Calculated properties

In experiments on B2CaO8Si2 (Pnma), the static permittivity is 6.74 (by parallel-plate capacitance, on a single crystal). danburite (B₂CaO₈Si₂) was studied in DFT-PBEsol, where its ε(0) equals 7.5. Experiment gives CaMg(CO3)2 (R-3) a static permittivity of 6.8 (dolomite). dolomite calcium magnesium dicarbonate [R-3] was studied in RPBE, where its ε(0) equals 8.6. In experiments on Y3Ga5O12 (Ia-3d), the static permittivity is 11.56 (microwave dielectric ceramic). Y₃Ga₅O₁₂ (YGG) [Ia-3d] was studied in B3LYP, where its ε(0) equals 13.3. Experimentally, Mg2Sn (Fm-3m) has a static permittivity of 23.75. Within DFT (r2SCAN), antifluorite Mg2Sn [Fm-3m] is found to have an ε(0) of 21.6. Experimentally, Nd2Ti2O7 (P21) has a static permittivity of 36 (ceramic, microwave frequency). Within DFT-PBE, layered perovskite neodymium dititanate is found to have an ε(0) of 41.4. In experiments on CdCr2S4 (Fd-3m), the static permittivity is 9.66 (spinel, 79 K). Within PBEsol+U, spinel cadmium thiochromite [Fd-3m] (remark: on the crystal relaxed again in that) is found to have an ε(0) of 11.5. In the lab, SmNbO4 (C2/c) shows a static permittivity of 17.3 (polycrystal, 95.6% dense, Hakki-Coleman microwave resonator). Within DFT (LDA), monoclinic samarium orthoniobate is found to have an ε(0) of 19.5. In experiments on KZnF3 (Pm-3m), the static permittivity is 8.6 (single crystal, infrared reflectivity at room temperature). perovskite KZnF3 [Pm-3m] was studied in r2SCAN+D3, where its ε(0) equals 8.1.